| Crystal | Symmetry | Theory | Volume [Å³ per atom] | experiment |
|---|---|---|---|---|
| Sb4Si3O12 | I-43d | r²SCAN | 14 | - |
| Sn2CsBr5 | I4/mcm | r²SCAN+rVV10 | 34 | volume 34.36 Å³/atom (diffraction) |
| Al2GaSe2S2 | P-3m1 | r²SCAN+rVV10 | 22 | - |
| RaBON | R3c | r²SCAN+D4 | 16 | - |
| CuZn6Be6SnS14 | P1 | r²SCANh | 18 | - |
| GeSiO4 | C2 | r²SCAN | 13 | - |
| Al2ZnGeAs4 | Cmc2_1 | r²SCAN | 23 | - |
| TiCaO3 | R3c | r²SCAN | 11 | TiCaO3 (Pnma): volume 11.18 Å³/atom (diffraction) |
| Sn4Se3S | R-3m | r²SCAN+rVV10 | 28 | - |
| W4BaB4 | I-42m | r²SCAN | 17 | - |
| OsRu3La2 | R-3m | r²SCAN | 19 | - |
| SnCa3Te4 | Pm-3m | r²SCAN | 32 | - |
| La2PbO4 | R-3m | r²SCAN | 17 | - |
| Ga4Gd12O23 | Pm | r²SCAN | 14 | - |
| LiCs3Si4 | Pnma | r²SCAN | 34 | - |
| Ni6B5 | C2/c | r²SCAN | 8 | - |